Simulation summary

When Ga4BAs5 (R3m) (+1% uniaxial strain along [11-20]) is calculated with AM05 (remark: doubtful: the gap is so narrow that the bands may be crossed or inverted), the calculated lowest direct bandgap is 0.069 eV.

When ordered In0.4Ga0.6N (No. 160) is calculated with HSE06 hybrid DFT, the calculated lowest direct bandgap is 1.291 eV and the reciprocal of the direction-averaged inverse hole effective mass is 0.419 mₑ. Measurements on In0.4Ga0.6N (alloy, P63mc) find a band gap of 2.05 eV (film, optical transmission).

We ran TASK on Pb4MgS5 (No. 166) (constrained to the Pb4CdS5 lattice) and found that its calculated lowest direct bandgap is 1.782 eV.

When tungsten ditelluride (WTe2) (No. 160) is calculated with r2SCAN+rVV10, the calculated lowest direct bandgap is 1.179 eV.

When Ba3B2Sn3O12 (P-62m) is calculated with HSE06 hybrid DFT, the calculated lowest direct bandgap is 4.413 eV.

When delafossite AgAlO2 (R-3m) (+1.6% biaxial strain in the (10-10) plane) is calculated with B1WC (remark: doubtful: the k-points may have missed a band edge, or a crossing of bands), the calculated lowest direct bandgap is 4.308 eV.

When HgZn5S4Se2 (No. 156) is calculated with HSE12+SOC, the calculated lowest direct bandgap is 2.199 eV.

When Zr2SnS6 (No. 12) is calculated with HSE06 hybrid DFT, the calculated lowest direct bandgap is 1.959 eV and the reciprocal of the direction-averaged inverse hole effective mass is 0.883 mₑ.

When lead selenide (PbSe) (No. 11) (under 1.5 GPa pressure) is calculated with HSE06 hybrid DFT, the calculated lowest direct bandgap is 0.794 eV. As measured, PbSe (rocksalt, Fm-3m) at ambient pressure has a smallest direct gap of 0.29 eV (300 K, direct).

We ran HISS on ordered CuAlSe0.5S0.5Te (No. 5) and found that its calculated lowest direct bandgap is 2.311 eV and its reciprocal of the direction-averaged inverse hole effective mass is 0.381 mₑ.

When ε-indium sulfide (-3% biaxial strain parallel to (11-20), zero out-of-plane strain) is calculated with DFT-LDA, the calculated lowest direct bandgap is 0.891 eV. As measured, unstrained In2S3 (β, tetragonal, spinel type, I41/amd) has a smallest direct gap of 2.03 eV.

We ran HSE06 hybrid DFT on ordered AuGaTe1.5Se0.5 (No. 5) and found that its calculated lowest direct bandgap is 0.208 eV.

When Ca4AsBiO (No. 107) (constrained to the Ca4AsSbO lattice) is calculated with HSE06 hybrid DFT, the calculated lowest direct bandgap is 1.939 eV.

We ran HSE06 hybrid DFT on ordered Sc0.25In0.5Al0.25N (No. 65) (under uniaxial strain of -2% in the [001] direction) and found that its calculated lowest direct bandgap is 2.341 eV.

We ran r2SCAN meta-GGA on Cd2Zn3Se5 (Imm2) and found that its calculated lowest direct bandgap is 1.392 eV.

When CuAlSnTe4 (No. 82) is calculated with DD-RSH-CAM, the calculated lowest direct bandgap is 1.352 eV.

We ran HSE06 hybrid DFT on Mg2CdSe2Te (Cmc21) (-1% uniaxial strain along [100]) and found that its calculated lowest direct bandgap is 2.750 eV.

When Cd5HgS5Se (No. 156) is calculated with GW (G0W0 from r2SCAN), the calculated lowest direct bandgap is 1.007 eV.

We ran HSE06 hybrid DFT on wurtzite zinc oxide (No. 186) (+2.4% biaxial strain parallel to (10-10), zero out-of-plane strain) and found that its calculated lowest direct bandgap is 2.353 eV, its strain energy is 13.18 meV per atom and its average in-plane normal stress (+ tensile, − compressive) is 7.027 GPa. As measured, unstrained ZnO (wurtzite, P63mc) has a band gap of 3.35 eV (300 K, direct).

When Li3TaSe4 (P-43m) (on the lattice of Li3TaS4) is calculated with r2SCAN meta-GGA, the calculated lowest direct bandgap is 3.174 eV.

We ran r2SCAN50 on Cs2CdS2 (Ibam) (+0.8% biaxial strain in the (010) plane) and found that its calculated lowest direct bandgap is 5.670 eV.

When KSrSb (No. 194) is calculated with PBE0-1/3, the calculated lowest direct bandgap is 2.033 eV.

When LaGeN2F (No. 63) (under uniaxial strain of -0.8% in the [100] direction) is calculated with DD-RSH-CAM, the calculated lowest direct bandgap is 3.354 eV.

We ran DD-r2SCANH on zinc blende magnesium selenide and found that its calculated lowest direct bandgap is 4.471 eV. Experimentally, it has a band gap of 4.05 eV (zinc blende, 300 K).

We ran HSE06 hybrid DFT on CsKAg2ZrS4 (No. 3) (+2.4% isotropic strain within the (010) plane) and found that its calculated lowest direct bandgap is 3.448 eV.

When MoW2N6 (No. 21) (under 0.5 GPa pressure) is calculated with optB88-vdW, the calculated lowest direct bandgap is 0.906 eV.

We ran HSE06 hybrid DFT on barium hexafluorostannate (BaSnF6) (No. 67) and found that its calculated lowest direct bandgap is 6.914 eV.

We ran optB88-vdW on ordered Mg0.2Hg0.2Zn0.6S (No. 160) and found that its calculated lowest direct bandgap is 0.824 eV.

When KTlO2 (No. 194) is calculated with B1WC, the calculated lowest direct bandgap is 2.075 eV.

We ran revTPSS on gallium(III) telluride (Ga2Te3) (No. 44) and found that its calculated lowest direct bandgap is 0.552 eV.

We ran rVV10 on SnTeS4 (No. 10) and found that its calculated lowest direct bandgap is 1.136 eV.

When SrAuF5 (No. 2) is calculated with HISS, the calculated lowest direct bandgap is 5.280 eV.